DFT results

## BaMgSnTe3 (P21/m)
r2SCAN+rVV10 shifted to the HSE06 gap results
refractive index at long wavelengths: 2.87
electronic permittivity: 8.21
refractive index at 589 nm: 3.40
birefringence at long wavelengths: 0.219
birefringence at 589 nm: 0.478
onset of direct absorption at 1 per μm: 2.31 eV

## M'-ErO4Ta
r2SCAN shifted to the HSE06 gap results
refractive index at long wavelengths: 2.04
electronic permittivity: 4.16
refractive index at 589 nm: 2.07
birefringence at long wavelengths: 0.108
birefringence at 589 nm: 0.117
Abbe number: 44

## KTlF3 (P-1)
r2SCAN shifted to the HSE06 gap results
refractive index at long wavelengths: 1.62
electronic permittivity: 2.62
refractive index at 589 nm: 1.66
birefringence at long wavelengths: 0.013
birefringence at 589 nm: 0.017
Abbe number: 20

## MnO6Sm2Ti (P21/c)
r2SCAN+U shifted to the HSE06 gap results
refractive index at long wavelengths: 2.16
electronic permittivity: 4.68
refractive index at 589 nm: 2.24
birefringence at long wavelengths: 0.048
birefringence at 589 nm: 0.054
Abbe number: 18

## O4Sr2V (P21/c)
r2SCAN+U shifted to the HSE06 gap results
refractive index at long wavelengths: 1.88
electronic permittivity: 3.52
refractive index at 589 nm: 1.92
birefringence at long wavelengths: 0.049
birefringence at 589 nm: 0.058
Abbe number: 23
experiment: O4Sr2V (I4/mmm): electronic permittivity = 5.83 (polycrystal, 280 K, Lorentz fit to infrared reflectivity)

## CsO8TaV2 (P21/m)
r2SCAN shifted to the HSE06 gap results
refractive index at long wavelengths: 1.96
electronic permittivity: 3.83
refractive index at 589 nm: 2.02
birefringence at long wavelengths: 0.045
birefringence at 589 nm: 0.046
Abbe number: 21

## Na2Nb4O11 (R-3c)
r2SCAN shifted to the HSE06 gap results
refractive index at long wavelengths: 2.25
electronic permittivity: 5.05
refractive index at 589 nm: 2.34
birefringence at long wavelengths: 0.095
birefringence at 589 nm: 0.114
Abbe number: 19

## Be3Fe4O12SeSi3 (P2)
r2SCAN+U shifted to the HSE06 gap results
refractive index at long wavelengths: 1.77
electronic permittivity: 3.14
refractive index at 589 nm: 1.81
birefringence at long wavelengths: 0.016
birefringence at 589 nm: 0.019
Abbe number: 32